[PBEsol] RuAl (R-3m): bulk modulus = 221 GPa; vs measured: RuAl (Pm-3m): bulk modulus = 208 GPa (polycrystal, experimental column of Table 8)
[PBE] LiF (Fm-3m): mean electron mass = 0.81 m_e
[PBEsol] TiTaWC3 (I4mm): energy of formation = -0.56 eV/atom
[PBEsol] Cd1 S1 Se1 Zn1 (No. 156): computed band gap = 0.57 eV; vs measured: Cd0.5Zn0.5S0.5Se0.5 (wurtzite, P63mc): band gap = 2.45 eV (film, 300 K, optical transmission)
[PBEsol] zinc-blende BP (F-43m): volume = 11.5 Å³/atom; vs measured: volume = 11.68 Å³/atom (diffraction)
[PET-MAD-S 1.6 (machine-learned potential)] In1 N3 Sc1 Y1 (No. 107) (remark: doubtful): mean lattice thermal conductivity at 300 K = 6.820 W/(m K), lattice thermal conductivity across the c axis at 300 K = 7.633 W/(m K), lattice thermal conductivity along the c axis at 300 K = 5.194 W/(m K), mean lattice thermal conductivity at 300 K with a single isotope of each element = 6.823 W/(m K)
[GFN1-xTB (tight binding)] InGaN2 (R3m): volume = 14.9 Å³/atom
[PBEsol] wurtzite magnesium selenide: shear modulus (Hill average) = 14.50 GPa, Young's modulus (Hill average) = 39.53 GPa, elastic constant C11 = 69.22 GPa, elastic constant C12 = 41.26 GPa, elastic constant C13 = 35.75 GPa